DFT results

Ga2TeS (space group P63mc), +1.6% biaxial strain in the (0001) plane
functional: r2SCAN+D3(BJ)
calculated energy gap: 1.0 eV

Li4SrSb2 (space group R-3m), +1.5% shear strain between [1-100] and [0001]
functional: HSE06
calculated energy gap: 1.1 eV

AuFe4Zr (space group F-43m), -1.5% biaxial strain parallel to (001)
functional: PBEsol+DMFT
calculated energy gap: 0.0 eV

GaCuPdRu (space group Pmmm)
functional: TPSS
calculated energy gap: 0.0 eV

V6B3C (space group Amm2), on the lattice of Mo6B3C
functional: HSE06
calculated energy gap: 0.0 eV

SnAg2Ni2Sb (space group P4mm)
functional: HISS+SOC
calculated energy gap: 0.0 eV

GaAlMgO4 (space group Imma)
functional: HISS
calculated energy gap: 6.4 eV

ScLaPS (space group R3m), lattice parameters set to LaYPS values
functional: r²SCAN
calculated energy gap: 0.0 eV

ordered PbSe0.8Te0.2 (space group R3m)
functional: PBEsol
calculated energy gap: 0.4 eV

cubic perovskite caesium magnesium chloride
functional: DD-RSH-CAM
calculated energy gap: 7.3 eV
measured: CsMgCl3 (P63/mmc): band gap = 8.5 eV

PdPt2Ir (space group P4/mmm)
functional: PBEsol
calculated energy gap: 0.0 eV

In5NP4 (space group I-4)
functional: RS-DDH
calculated energy gap: 0.7 eV

Mg6Pd2Zn (space group P-3m1)
functional: HISS
calculated energy gap: 0.0 eV

silver aluminium diselenide (space group R-3m)
functional: HSE06
calculated energy gap: 1.8 eV
measured: AgAlSe2 (I-42d): band gap = 2.55 eV

BiCaAsO6 (space group P312)
functional: LDA
calculated energy gap: 1.8 eV

BaMg2AgAl (space group I4mm)
functional: HSE06
calculated energy gap: 0.0 eV

Sn5SSeTe3 (space group Cm), lattice parameters set to Ge5SSeTe3 values
functional: HSE06
calculated energy gap: 0.0 eV

CuFeBa4O6 (space group C2/m)
functional: PBEsol
calculated energy gap: 0.9 eV

PtCs2P2 (space group Cmcm)
functional: SCAN+rVV10
calculated energy gap: 0.9 eV

Au2SrBaSi4P6 (space group Pm)
functional: PBEsol
calculated energy gap: 0.7 eV

Cu2SrTe2 (space group Fmmm)
functional: r2SCAN0
calculated energy gap: 2.1 eV

SnAl2O5 (space group Cmcm), lattice parameters set to Al2TiO5 values
functional: LAK
calculated energy gap: 4.7 eV

AlIn3NP3 (space group Cm), +3.6% shear strain between [100] and [010]
functional: PBE0
calculated energy gap: 1.1 eV

Ge2BiSbSe5 (space group Cm), -0.5% uniaxial strain along [100]
functional: HSE06
calculated energy gap: 0.3 eV

SnTi (space group Pnma)
functional: HSE06
calculated energy gap: 0.0 eV

potassium calcium bromide (space group Cmcm)
functional: HSE06
calculated energy gap: 5.6 eV

LiBa4CuC2O10 (space group I-42m), +1.5% uniaxial strain along [100]
functional: r²SCAN
calculated energy gap: 1.5 eV

InScS2 (space group P63/mmc)
functional: HSE03
calculated energy gap: 0.8 eV

AuPd2RhMg4 (space group R-3m), uniaxially strained by +2% along [0001], zero transverse strain
functional: HISS+SOC
calculated energy gap: 0.0 eV

ordered AlAs0.2Sb0.8 (space group R3m), (0001) plane strained biaxially by -2.4%, remaining dimensions unchanged
functional: HSE06
calculated energy gap: 1.2 eV

Zn2HgMgSe4 (space group R3m)
functional: HSE06
calculated energy gap: 1.3 eV

Pd2SrGeP (space group I4mm)
functional: HSE06
calculated energy gap: 0.0 eV